DFT results

monoclinic Sc₂TiNbO₇ [Cm]; PET-OMat-S (machine-learned potential); bulk modulus: 117 GPa
tetragonal platinum(II) sulfide [P4₂/m], -1.5% biaxial strain in the (001) plane; r2SCAN meta-GGA; volume: 16.9 Å³ per atom [measured: unstrained PtS (P42/mmc): volume = 18.36 Å³/atom (diffraction)]
HfPbGe2O8 [Pmmm]; PET-MAD-S 1.6 (machine-learned potential); lowest optical phonon at the zone centre (negative if imaginary): 75.63 cm⁻¹; mean lattice thermal conductivity at 300 K: 13.94 W/(m K); mean lattice thermal conductivity at 300 K with a single isotope of each element: 14.06 W/(m K)
tetragonal VTiCN [I4₁md]; r2SCAN meta-GGA; volume: 9.3 Å³ per atom
monoclinic CsRb₅OTe₂ [Cm]; r2SCAN meta-GGA; mean distance from Cs to its nearest neighbour: 2.801 Å; mean distance from Rb to its nearest neighbour: 2.743 Å
orthorhombic BaLaCuS₂Te [Cmcm]; PBEsol+D3; mean electron mass: 0.72 electron masses
InAl3N4 [R3m]; HSE06 hybrid DFT; calculated smallest direct gap: 2.466 eV
rhombohedral Hf₃Si₃N₈ [R-3m]; MACE-MPA-0 (machine-learned potential); energy of formation: -1.05 eV per atom